First-principles data

Q: What does MEAM (force field) give for Al2 Mg1 (Fd3̄m) (under biaxial strain of +1.5% in the (001) plane) (remark: without LO-TO splitting)?
A: The highest zone-center phonon frequency is 403 cm-1.

Q: What does rev-vdW-DF2 give for Mo1 S2 Se2 W1 (P6̄m2) (under biaxial strain of +2.4% in the (0001) plane) (remark: without LO-TO splitting)?
A: The highest zone-center phonon frequency is 437 cm-1.

Task: estimate the MACE-MPA-0 (machine-learned potential) result for Li2 Nb2 O7 Zn1 (I4/mmm) (remark: without LO-TO splitting).
Answer: highest zone-center phonon frequency 767 cm-1

Task: estimate the GFN1-xTB (tight binding) result for Ge1 N4 Si2 (Imma) (remark: without LO-TO splitting).
Answer: highest zone-center phonon frequency 740 cm-1

Q: What does r²SCAN give for Al1 As4 Ga2 In1 (P4̄m2) (remark: without LO-TO splitting)?
A: The highest zone-center phonon frequency is 373 cm-1.

Q: What does GGA-PBEsol give for KLaTi2O6 (P4/mmm) (-2.4% biaxial strain in the (001) plane) (remark: without LO-TO splitting)?
A: The highest zone-center phonon frequency is 709 cm-1.

Task: estimate the r2SCAN+D3(BJ) result for sellaite (magnesium difluoride) (under biaxial strain of -3.6% in the (001) plane) (remark: without LO-TO splitting).
Answer: highest zone-center phonon frequency 577 cm-1
Experiment gives unstrained MgF2 (P42/mnm) a highest zone-centre phonon of 515 cm⁻¹ (polarized Raman scattering at room temperature).

Q: What does GGA-PBEsol give for Al1 N2 Sc1 (C2/m) (remark: without LO-TO splitting)?
A: The highest zone-center phonon frequency is 760 cm-1.